Computed values

Task: estimate the MS2 result for KInSe2 [I-42d].
Answer: electron effective mass m* 0.30 m_0

Task: estimate the DFT-PBEsol result for AgTiLaN [Cmcm] (keeping the LaZrAgN lattice).
Answer: mean density of states in a window of roughly ±0.2 eV centred on E<sub>F</sub> 0.823 states/eV per atom

Task: estimate the EAM (force field) result for Ni<sub>5</sub>Co<sub>7</sub> [Pmm2] (+1% uniaxial strain parallel to [001]).
Answer: atomic volume 11 Å³ per atom

Q: What does PET-OMAD-S (machine-learned potential) give for ZnHg<sub>2</sub>Sb<sub>2</sub> [P3m1] (biaxial ε<sub>∥</sub> = +0.5%, (0001) plane)?
A: The strain energy per atom is 0.239 meV/atom and the avg. in-plane stress (+ = tension) is 0.302 GPa.

Task: estimate the DFT (LDA) result for Bi<sub>2</sub>Sb<sub>2</sub>STe<sub>5</sub> [R3m].
Answer: calculated direct band gap 0.471 eV

Task: estimate the hybrid DFT (HSE06) result for SnPb<sub>2</sub>STe<sub>2</sub> [I4/mmm] (at p = 3 GPa).
Answer: ΔV/V -5.732 %

Task: estimate the hybrid DFT (HSE06) result for Ge4RuP4 [P1] (-2.25% uniaxial strain along [100], other dimensions held).
Answer: calculated direct band gap 1.883 eV, strain energy per atom 5.983 meV/atom and uniaxial stress σ (positive in tension) -4.723 GPa

Task: estimate the rMS-RPBEl result for HfLu<sub>2</sub>N<sub>2</sub>S<sub>2</sub> [I4/mmm].
Answer: electron effective mass m* 0.23 m_0

Task: estimate the DFT (r2SCAN) result for AgPt<sub>2</sub>Sc<sub>3</sub> [P4/mmm].
Answer: mean density of states in a window of roughly ±0.2 eV centred on E<sub>F</sub> 0.594 states/eV per atom, G<sub>H</sub> 43.22 GPa, VRH-averaged elastic modulus E 115.8 GPa, C<sub>11</sub> 173.2 GPa, C<sub>12</sub> 104.3 GPa and C<sub>13</sub> 92.08 GPa

Q: What does DFT-PBEsol give for ZnPdCo<sub>2</sub>Sc<sub>4</sub> [R-3m] (ferromagnetic (10-10) sheets with alternating magnetization)?
A: The atomic volume is 16 Å³ per atom.

Task: estimate the rev-vdW-DF2 result for Al<sub>2</sub>CF<sub>2</sub> [R-3m].
Answer: E<sub>f</sub> -1.8 eV atom⁻¹

Task: estimate the hybrid DFT (HSE06) result for Fe<sub>2</sub>CaSi<sub>2</sub> [I4/mmm] (-1% uniaxial strain parallel to [001]) (remark: doubtful).
Answer: atomic volume 15 Å³ per atom

Q: What does DFT-PBEsol give for FeYB [P4/nmm]?
A: The local orbital moment on the most magnetic species is 0.021 Bohr magnetons, the Hill-averaged Poisson ratio is 0.232, the speed of sound (longitudinal, polycrystalline) is 4.880 km/s, the isotropic aggregate V<sub>S</sub> is 2.882 km/s and the Debye temperature from elastic constants is 380.8 K.

Q: What does SevenNet-l3i5 (machine-learned potential) give for Ba2SrIrSe6 [Fm-3m]?
A: The min. optical phonon freq. at Γ (imag. as negative) is -68.20 cm⁻¹.

Q: What does rVV10 give for IrSi<sub>4</sub>O<sub>10</sub> [P4/ncc] (remark: doubtful: two programs disagree under rVV10)?
A: The highest spin magnetic moment among all atomic sites is 1.421 Bohr magnetons.

Q: What does DFT (r2SCAN) give for ScTaMo4 [C2/m]?
A: The atomic volume is 17 Å³ per atom.

Task: estimate the PET-MAD-S 1.6 (machine-learned potential) result for Ag<sub>4</sub>Au<sub>4</sub>Pt [I4/mmm].
Answer: min. optical phonon freq. at Γ (imag. as negative) 70.89 cm⁻¹

Task: estimate the QSGW result for ZrS2 [P63mc].
Answer: calculated E<sub>g</sub> 2.2 eV
Experiment gives ZrS2 (P-3m1) a band gap of 1.78 eV (single crystal, optical absorption).

Task: estimate the DFT (r2SCAN) result for BaSrPb2Se4 [P2/m].
Answer: a-axis length 7.746 Å, unit cell dimension b 4.479 Å, c lattice constant 7.763 Å, density 6.246 g/cc, avg. NN distance r<sub>NN</sub> 3.136 Å and β (conventional cell) 109.5 deg

Q: What does MACE-MPA-0+D3(BJ) (machine-learned potential) give for GaYS<sub>3</sub> [Pnma]?
A: The atomic volume is 19 Å³ per atom.

Task: estimate the HISS result for tungsten oxytetrafluoride [C2/c] (keeping the ReOF<sub>4</sub> lattice).
Answer: calculated direct band gap 7.060 eV

Task: estimate the r²SCAN+D3(BJ) result for BiSb<sub>3</sub>As<sub>4</sub>S<sub>4</sub> [Cm].
Answer: density 5.590 g/cc, avg. NN distance r<sub>NN</sub> 2.506 Å, a-axis length 20.16 Å, unit cell dimension b 5.451 Å, c lattice constant 5.611 Å and β (conventional cell) 105.2 deg

Q: What does DFT (LDA) give for GdNiO2 [P4/mmm]?
A: The mean density of states in a window of roughly ±0.2 eV centred on E<sub>F</sub> is 0.453 states/eV per atom, the average v<sub>F</sub> is 3.418 10⁵ m/s, the spin polarisation in the vicinity of the Fermi level is -30.94 % and the highest spin magnetic moment among all atomic sites is 6.805 Bohr magnetons.

Q: What does DFT (r2SCAN) give for thallium lead iodide [Cmcm] (biaxial ε<sub>∥</sub> = +1.2%, (001) plane)?
A: The maximum distance from Pb to its first-shell neighbors is 3.266 Å and the (001) out-of-plane strain is -0.914 %.